DFT results

1. ordered Mg<sub>0.25</sub>Cd<sub>0.5</sub>Zn<sub>0.125</sub>Hg<sub>0.125</sub>Te in Imm2: GGA-PBE average volume per atom 35.0 Å³ per atom
2. RbW2O6 in Fd-3m, +0.8% biaxial strain in the (001) plane: PET-OMAD-S (machine-learned potential) average volume per atom 15.5 Å³ per atom
3. ordered ZnSe<sub>0.5</sub>S<sub>0.25</sub>Te<sub>0.25</sub> in Pm, under biaxial strain of +1.5% in the (010) plane: PET-MAD-S 1.6 (machine-learned potential) average volume per atom 23.8 Å³ per atom
4. HfN in Fm-3m, on the lattice of TiN: GGA-PBE density of electronic states g(E) within roughly 0.2 eV on either side of the Fermi level 0.251 states/eV per atom, ⟨v<sub>F</sub>⟩ 12.51 10⁵ m/s
5. Ge<sub>2</sub>CO<sub>6</sub> in C2: GGA-PBE hole effective mass (harmonic mean over directions) 3.686 m_e
6. Nb2O5 in P2/m: HSEsol theoretical direct gap E<sub>g</sub>,dir 3.728 eV; vs measured: Nb2O5 (orthorhombic, Pbam): band gap 3.5 eV
7. L12 Sn<sub>3</sub>La in Pm-3m: AM05 min. optical phonon freq. at Γ (imag. as negative) 64.89 1/cm
8. NbSi3C2Ge2 in P3m1, at 6 GPa: rev-vdW-DF2 theoretical E<sub>gap</sub> 0.00 eV
9. MgZnO2 in P4/mmm, -1.5% biaxial strain in the (100) plane: GGA-PBE strain energy per atom 4.899 meV atom⁻¹, average in-plane stress (tensile positive) -5.102 GPa
10. ZnAc<sub>2</sub>Ge in Fm-3m: PET-OMat-S (machine-learned potential) min. optical phonon freq. at Γ (imag. as negative) 87.98 1/cm
11. SnGeSi<sub>4</sub>O<sub>12</sub> in C2, under biaxial strain of -1.6% in the (001) plane: GGA-PBEsol length of lattice vector a 8.738 Å, unit-cell edge length b 4.825 Å, lattice parameter c 11.30 Å, ρ 3.456 g/cm^3, avg. NN distance r<sub>NN</sub> 1.651 Å, shortest Ge nearest-neighbour distance 1.741 Å
12. TiO2 in P3221, +0.8% biaxial strain in the (0001) plane: PW91 average volume per atom 20.1 Å³ per atom; vs measured: unstrained TiO2 (P42/mnm): volume 10.39 Å³/atom (diffraction)